DFT results

DFT-HSE06 run on Tl2W3MoO12 [C2/m] finished: computed energy band gap = 0.93 eV
DFT-HSE06 run on KGdCuO3 [C2/m] finished: computed energy band gap = 3.53 eV
DFT-HSE06 run on C10H18I2O4Sn [C2/c] finished: computed energy band gap = 4.73 eV
DFT-r2SCAN run on Ca3Ir4Ga4 [I-43m] finished: computed energy band gap = 0.00 eV
DFT-HSE06 run on Tl2LaNpS4 [P2/m] finished: computed energy band gap = 1.93 eV
DFT-r2SCAN run on ZrTiCo11 [Imm2] finished: computed energy band gap = 0.00 eV
DFT-HSE06 run on CaCoNpO6 [P-31c] finished: computed energy band gap = 2.54 eV
GW (G0W0 from r2SCAN) run on Ba2BiTaO6 [R-3] finished: computed energy band gap = 3.98 eV [lab value: Ba2BiTaO6 (R-3): band gap = 3.2 eV (film, 40 nm, optical absorption)]
DFT-HSE06 run on tolbachite (copper(II) chloride) finished: computed energy band gap = 2.88 eV
DFT-HSE06 run on K2BrClF8 [Immm] finished: computed energy band gap = 4.94 eV
DFT-HSE06 run on Ca2NiSi [Amm2] finished: computed energy band gap = 0.00 eV
DFT-r2SCAN run on Ca2ScPt7Si3 [I-4m2] finished: computed energy band gap = 0.00 eV
DFT-HSE06 run on KFe2(HSeO3)(SeO3)3 [P2] finished: computed energy band gap = 3.45 eV
r2SCAN+rVV10 run on NaHI2 [Pnma] finished: computed energy band gap = 4.06 eV
DFT-HSE06 run on ordered MgSe0.8S0.2 [Immm] finished: computed energy band gap = 2.69 eV
r2SCAN+rVV10 run on Rb2GeBr4 [I4/mmm] finished: computed energy band gap = 1.19 eV